{"compound": "ZrPdNi₂Si₄", "space_group": "Pm", "system": "+4.5% isotropic strain within the (001) plane", "method": "r²SCAN", "density of states within about 0.4 eV of the Fermi level [states/eV per atom]": 0.415, "energy relative to the unstrained cell [meV/atom]": 21.02, "mean in-plane stress, positive in tension [GPa]": 4.550}
{"compound": "BiRuO₃", "space_group": "R3c", "system": "applied [0001]–[1-100] shear of +2.25%", "method": "r²SCAN", "density of states within about 0.2 eV of the Fermi level [states/eV per atom]": 0.617, "energy relative to the unstrained cell [meV/atom]": 1.628, "shear stress [GPa]": 1.905}
{"compound": "InGa₂N₂As", "space_group": "P3m1", "method": "GGA-PBEsol", "energy of formation [eV/atom]": -0.1}
{"compound": "hafnium(IV) oxide", "space_group": "C2/m", "method": "GGA-PBEsol", "energy of formation [eV/atom]": -3.5, "measured": "HfO2 (monoclinic, P21/c): formation enthalpy = -1144.7 kJ/mol (298 K)"}
{"compound": "gray arsenic", "method": "PET-OMat-S (machine-learned potential)", "elastic constant C44 [GPa]": 43.09, "highest zone-centre vibration of the computed cell [cm⁻¹]": 246.8, "measured": "C44 = 22.57 GPa (295 K, quoted from Pace et al.)"}
{"compound": "L10 NiFe", "space_group": "P4/mmm", "system": "+3% isotropic strain within the (100) plane", "method": "GGA-PBEsol", "lattice constant c [Å]": 3.639, "density [g/cm³]": 8.454, "mean distance to the nearest neighbour [Å]": 2.433, "shortest distance from Ni to its first shell of neighbours [Å]": 2.433, "longest distance from Ni to its first shell of neighbours [Å]": 2.541, "strain normal to the (100) plane [%]": -1.395, "measured": "unstrained NiFe (tetrataenite, P4/mmm): density = 8.28 g/cm³; unstrained NiFe (tetrataenite, tetraauricupride type, P4/mmm): a = 2.533, c = 3.582 Å (primitive tetragonal cell, Z=1)"}
{"compound": "Mg₂Zn₃S₄Se", "space_group": "R3m", "method": "PET-OMAD-S (machine-learned potential)", "lowest optical phonon at the zone centre (negative if imaginary) [cm⁻¹]": 43.13}
{"compound": "Au₂In₃Ag", "space_group": "R3m", "method": "PW91", "computed band gap [eV]": 0.0}
{"compound": "Au₃Ag₂In₂Sn₂", "space_group": "Imm2", "system": "-1.5% isotropic strain within the (100) plane", "method": "GGA-PBE", "volume [Å³/atom]": 23}
{"compound": "B19 TiAu martensite", "method": "GGA-PBEsol", "net moment [μB/atom]": 0.4}
{"compound": "copper scandium oxide", "space_group": "P6₃/mmc", "system": "at the lattice parameters of CuGaO₂", "method": "GGA-PBE", "bulk modulus [GPa]": 217}
{"compound": "BiLuO₃", "space_group": "P3m1", "method": "MACE-MPA-0 (machine-learned potential)", "elastic constant C44 [GPa]": 53.64, "Poisson's ratio (Hill average)": 0.430, "longitudinal speed of sound in a polycrystal [km/s]": 4.117, "transverse speed of sound in a polycrystal [km/s]": 1.444, "elastic Debye temperature [K]": 202.1}
{"compound": "wurtzite CdSe", "space_group": "P63mc", "system": "+2% uniaxial strain along [0001]", "method": "GGA-PBEsol", "mean transverse strain [%]": -0.624}
{"compound": "ZnMnS2", "space_group": "Cm", "method": "AM05", "energy of formation [eV/atom]": -0.6}
{"compound": "VSnS₄", "space_group": "Cmmm", "method": "PET-OMat-S (machine-learned potential)", "lowest optical phonon at the zone centre (negative if imaginary) [cm⁻¹]": -40.02}
{"compound": "InAlN₂", "space_group": "Cm", "method": "GGA-PBE", "volume [Å³/atom]": 13}
{"compound": "MoSSe", "system": "sheet, -2% biaxial strain in its plane", "method": "Stillinger-Weber (force field)", "remark": "without LO-TO splitting", "top optical phonon [cm-1]": 489}
{"compound": "Si3C2Ge", "space_group": "P3m1", "system": "at 15 GPa", "method": "GGA-PBEsol", "density of states within about 0.4 eV of the Fermi level [states/eV per atom]": 0.163}
{"compound": "NiAs-type scandium monotelluride", "system": "+3% isotropic strain within the (0001) plane", "method": "GGA-PBE", "lowest optical phonon at the zone centre (negative if imaginary) [cm⁻¹]": 116.0}
{"compound": "6H-carborundum", "system": "P63mc configuration 1 prior to optimization", "method": "LDA", "remark": "doubtful: it includes the strain energy of another functional's geometry", "energy of formation [eV/atom]": -0.3, "measured": "formation enthalpy = -0.338 eV/atom (6H, 298 K)"}
{"compound": "δ′-NbN", "space_group": "P63/mmc", "method": "GGA-PBE", "volume [Å³/atom]": 11, "measured": "volume = 10.55 Å³/atom (diffraction)"}
{"compound": "ZnGaAlO₄", "space_group": "Imma", "system": "+4.5% isotropic strain within the (100) plane", "method": "LDA", "energy relative to the unstrained cell [meV/atom]": 47.55, "mean in-plane stress, positive in tension [GPa]": 16.63}
{"compound": "Cs₆NiCdO₂", "space_group": "P-6m2", "system": "-1.5% biaxial (10-10) strain at constant perpendicular cell length", "method": "GGA-PBEsol", "largest spin moment on one atom [μB]": 1.028}
{"compound": "GeHf₂N₄", "space_group": "P2₁/m", "method": "HSE06@PBE", "computed smallest direct gap [eV]": 2.782}